{"formula": "LaNi2B2C", "sg": "I4/mmm", "xc": "DFT-PBE", "V/N [Å^3/atom]": 11.8}
{"formula": "CoAgAl2", "sg": "P4mm, No. 99", "xc": "MACE-MPA-0 (machine-learned potential)", "remark": "without LO-TO splitting", "highest optical phonon frequency at Γ [1/cm]": 294}
{"formula": "InAlNAs", "sg": "R3m", "case": "on the lattice of InGaNAs", "xc": "DFT-PBEsol", "DOS near E_F (about ±0.2 eV) [states/eV per atom]": 0.106}
{"formula": "wurtzite gallium(III) nitride", "case": "lattice parameters set to AlN values", "xc": "B3LYP", "calculated minimum direct band gap [eV]": 4.144, "lab value": "unstrained GaN (wurtzite, P63mc): band gap = 3.4 eV (optical)"}
{"formula": "MnFe6Pt2Pd", "sg": "P4mm", "case": "+1% uniaxial strain along [001]", "xc": "SevenNet-l3i5 (machine-learned potential)", "remark": "doubtful: it relaxed to a cell whose proportions differ from the given one's by over 8%", "V/N [Å^3/atom]": 12.7}
{"formula": "CdZnO2", "sg": "P3m1", "case": "-1.5% biaxial strain in the (0001) plane, other dimensions held", "xc": "PBE+D3(BJ)", "strain energy [meV atom⁻¹]": 5.272, "average in-plane normal stress (+ tensile, − compressive) [GPa]": -3.521}
{"formula": "InSbSe2Te", "sg": "R3m, No. 160", "xc": "PBE+D3(BJ)", "stiffness matrix element C44 [GPa]": 14.31, "Hill-averaged Poisson ratio": 0.298}
{"formula": "WSeTe", "sg": "P-3m1, No. 164", "case": "P-3m1-ordered, unlike-pair fraction 0%", "xc": "rev-vdW-DF2", "formation energy per atom [eV/atom]": -0.27}
{"formula": "Al2AsP", "sg": "F-43m, No. 216", "xc": "PET-OMAD-S (machine-learned potential)", "lowest ω_opt(Γ) (< 0 if imaginary) [1/cm]": 71.48}
{"formula": "NaICl2", "sg": "R-3m, No. 166", "xc": "HSE06@PBE", "calculated minimum direct band gap [eV]": 3.368}
{"formula": "LiMo3Se6", "sg": "P-3m1", "xc": "GFN1-xTB (tight binding)", "remark": "doubtful: it relaxed to a cell whose proportions differ from the given one's by over 8%; without LO-TO splitting", "highest optical phonon frequency at Γ [1/cm]": 342}
{"formula": "TiCrO3", "sg": "R-3, No. 148", "xc": "DFT-PBEsol", "calculated band-gap energy [eV]": 0.00}
{"formula": "cristobalite-type boron arsenate", "sg": "I-4, No. 82", "case": "+1.5% (001) biaxial strain", "xc": "PBE+D3(BJ)", "strain energy [meV atom⁻¹]": 1.075, "average in-plane normal stress (+ tensile, − compressive) [GPa]": 0.999}
{"formula": "W3Mo3B2P2", "sg": "Amm2, No. 38", "xc": "DFT-PBE", "calculated band-gap energy [eV]": 0.00}
{"formula": "zirconium(IV) nitride", "sg": "Fd-3m, No. 227", "xc": "DFT-PBE", "remark": "without LO-TO splitting", "highest optical phonon frequency at Γ [1/cm]": 760}
{"formula": "Bi2Te", "sg": "P-3m1, No. 164", "case": "+0.75% (0001) biaxial strain", "xc": "DFT-PBE", "strain along the (0001) plane normal [%]": -0.867}
{"formula": "cubic cesium manganese trifluoride", "sg": "Pm-3m, No. 221", "xc": "DFT-PBEsol", "remark": "doubtful", "calculated band-gap energy [eV]": 3.03}
{"formula": "NbCo2Cu", "sg": "P3m1, No. 156", "xc": "PW91", "net magnetic moment μ [μB per atom]": 0.76}
{"formula": "Sc3Ga2AlN6", "sg": "P3m1, No. 156", "case": "+1.5% (0001) biaxial strain", "xc": "DFT-HSE06", "calculated band-gap energy [eV]": 3.59}
{"formula": "Mn6IrPt", "sg": "P-6m2, No. 187", "xc": "DFT-r2SCAN", "Fermi-level density of states [states/eV per atom]": 0.825}
{"formula": "NbVCSi", "sg": "P4/mmm, No. 123", "xc": "DFT-PBE", "V/N [Å^3/atom]": 13.0}
{"formula": "YScGaN3", "sg": "Cmmm, No. 65", "xc": "PET-OMat-S (machine-learned potential)", "VRH shear modulus G [GPa]": 108.6, "modulus of elasticity (Hill average) [GPa]": 266.1}
{"formula": "PtCo5Si3", "sg": "Amm2, No. 38", "case": "lattice parameters set to PtPd5Si3 values", "xc": "DFT (LDA)", "net magnetic moment μ [μB per atom]": 0.51}
{"formula": "MnS", "sg": "R-3m", "case": "on the lattice of MnSe", "xc": "PBEsol+U", "net magnetic moment μ [μB per atom]": 0.00}